DFT results

[PBEsol] hcp titanium: DOS near E_F (about ±0.2 eV) = 1.128 states/eV per atom, average Fermi velocity = 2.705 10⁵ m/s, unscreened plasma energy averaged over polarisation directions = 3.945 eV, Drude ħω_p (ab-plane component) = 3.915 eV, intraband plasma frequency ω_p (E ∥ c) = 4.005 eV, product of resistivity and electron mean free path, averaged over directions = 11.33 10⁻¹⁶ Ω m²; vs expt.: plasma energy = 2.52 eV (Drude fit by eye to infrared optical constants)
[HSE06] ordered PdGe0.5Si0.5 in P4mm: DOS near E_F (about ±0.2 eV) = 0.197 states/eV per atom
[revTPSS] SnSc2Te in R3m: DOS near E_F (about ±0.2 eV) = 0.560 states/eV per atom, average Fermi velocity = 3.111 10⁵ m/s
[LDA] Cu2NiSr in R3m: DOS near E_F (about ±0.2 eV) = 0.469 states/eV per atom, average Fermi velocity = 5.280 10⁵ m/s
[LDA] ordered PbSi0.25Ge0.75 in R3m: DOS near E_F (about ±0.2 eV) = 0.377 states/eV per atom
[PBEsol] Zn6HfSc2 in P6/mmm: DOS near E_F (about ±0.2 eV) = 0.716 states/eV per atom, isotropic shear modulus μ (Hill approximation) = 65.23 GPa, Young's modulus (Voigt–Reuss–Hill average) = 160.3 GPa, C11 = 211.1 GPa, C12 = 50.16 GPa, C13 = 61.32 GPa
[PBEsol+SOC] RuVGe in P-6m2: DOS near E_F (about ±0.2 eV) = 0.746 states/eV per atom, average Fermi velocity = 3.940 10⁵ m/s
[r2SCAN] VCo3Zn2 in P4/mmm: DOS near E_F (about ±0.2 eV) = 0.507 states/eV per atom
[vdW-DF-cx] Cu2LaMg2 in I4/mmm, in the Mg2LaPt2 lattice: DOS near E_F (about ±0.2 eV) = 0.639 states/eV per atom
[PBEsol] B4N2PAs in P3m1, at 6 GPa: DOS near E_F (about ±0.2 eV) = 0.088 states/eV per atom
[WC] AgMo in Amm2: DOS near E_F (about ±0.2 eV) = 0.668 states/eV per atom
[LDA] Cu2Ni3Y in P6/mmm, ε_biax = +1.5% in the (0001) plane: DOS near E_F (about ±0.2 eV) = 0.707 states/eV per atom
[LDA] InPd3 in Pm-3m, ε_biax = -0.75% in the (111) plane: DOS near E_F (about ±0.2 eV) = 0.800 states/eV per atom, average Fermi velocity = 3.629 10⁵ m/s, strain energy = 1.699 meV per atom, average in-plane normal stress (+ tensile, − compressive) = -2.447 GPa
[r²SCAN-L] ordered Sn0.25Ge0.75 in P3m1, [11-20] axis strained uniaxially by -2%: DOS near E_F (about ±0.2 eV) = 0.059 states/eV per atom, strain energy = 4.041 meV per atom, longitudinal stress in uniaxial tension (+) or compression (−) = -2.019 GPa
[HSE06] ordered Hf0.5Zr0.5NbSi in I4mm: DOS near E_F (about ±0.2 eV) = 0.362 states/eV per atom
[PBEsol] LuY3B4 in Cm, under biaxial strain of +1.6% in the (001) plane, other dimensions fixed: DOS near E_F (about ±0.2 eV) = 0.645 states/eV per atom, strain energy = 6.305 meV per atom, average in-plane normal stress (+ tensile, − compressive) = 3.470 GPa